We ran hybrid DFT (HSE06) on ZrWSn₂S₈ (C2/m, monoclinic) and found that its DOS within ~0.4 eV of EF is 0.268 states/eV per atom. When hexagonal magnesium diboride is calculated with DFT (r2SCAN), the DOS within ~0.4 eV of EF is 0.214 states/eV per atom, the arithmetic mean of the Voigt and Reuss shear moduli is 124.6 GPa, the polycrystalline Young's modulus (Hill) is 294.7 GPa, the c11 is 441.5 GPa, the c12 is 53.40 GPa and the c13 is 43.52 GPa. In the lab, it shows a shear modulus of 115.6 GPa (polycrystal, 295 K, resonant ultrasound spectroscopy) and a Young's modulus of 385 GPa (single crystal, 60 mN load, inclusion grains in sintered sample, nanoindentation). We ran hybrid DFT (HSE06) on Zr₂NbVW₂ (C2/m, monoclinic) and found that its DOS within ~0.4 eV of EF is 0.947 states/eV per atom, its largest normal-mode wavenumber at the simulation cell's Brillouin-zone center is 300.4 cm^-1 and its mixing energy relative to ZrNbW and ZrVW in the Imma structure is 4.709 meV per atom. When LiRh₂Ge (Immm, orthorhombic) is calculated with r²SCAN+rVV10, the DOS within ~0.4 eV of EF is 0.252 states/eV per atom. We ran rev-vdW-DF2 on La₃YSc₄Sb₄ (I4mm, tetragonal) (+3.6% shear strain between [001] and [100]) and found that its DOS within ~0.4 eV of EF is 1.185 states/eV per atom. When CaAg₂ (C2/m, monoclinic) is calculated with DFT (LDA), the DOS within ~0.4 eV of EF is 0.380 states/eV per atom. We ran hybrid DFT (HSE06) on Ti₂Cr₂CN (Imma, orthorhombic) and found that its DOS within ~0.4 eV of EF is 0.333 states/eV per atom, its arithmetic mean of the Voigt and Reuss shear moduli is 180.9 GPa, its polycrystalline Young's modulus (Hill) is 446.3 GPa, its largest normal-mode wavenumber at the simulation cell's Brillouin-zone center is 680.3 cm^-1, its mixing energy relative to TiCrN and TiCrC in the P4/nmm structure is -5.036 meV per atom and its νH is 0.234. When MgLaAgSiGe (C222₁, orthorhombic) is calculated with DFT (r2SCAN), the DOS within ~0.4 eV of EF is 0.392 states/eV per atom, the largest normal-mode wavenumber at the simulation cell's Brillouin-zone center is 344.6 cm^-1 and the mixing energy relative to MgLaAgSi₂ and MgLaAgGe₂ in the I-4m2 structure is 2.276 meV per atom. When SrAg₅ (F-43m, cubic) is calculated with PBEsol+D3(BJ), the DOS within ~0.4 eV of EF is 0.454 states/eV per atom. When Ta5MoN6 (P-6) is calculated with N12 (remark: doubtful), the DOS within ~0.4 eV of EF is 0.300 states/eV per atom. We ran hybrid DFT (HSE06) on Mg₅ZrPd₃Zn₃ (Imm2, orthorhombic) and found that its DOS within ~0.4 eV of EF is 0.356 states/eV per atom. We ran HISS+SOC on W₂Mo₂Si₇Ge (I4mm, tetragonal) and found that its DOS within ~0.4 eV of EF is 0.056 states/eV per atom. We ran HSE12s+SOC on TaTiW₈ (P-1, triclinic) and found that its DOS within ~0.4 eV of EF is 0.422 states/eV per atom and its mixing energy relative to TiW₄ and TaW₄ in the C2/m structure is 1.782 meV per atom. When AuZn (Pmma, orthorhombic) (on the lattice of AuAg) is calculated with DFT (PBEsol), the DOS within ~0.4 eV of EF is 0.318 states/eV per atom and the largest normal-mode wavenumber at the simulation cell's Brillouin-zone center is 135.6 cm^-1. When Ca₂YN₂ (C2/m, monoclinic) is calculated with HSE12s, the DOS within ~0.4 eV of EF is 0.130 states/eV per atom. When Y₆BiO₁₂ (R-3, rhombohedral) is calculated with rVV10, the DOS within ~0.4 eV of EF is 0.580 states/eV per atom.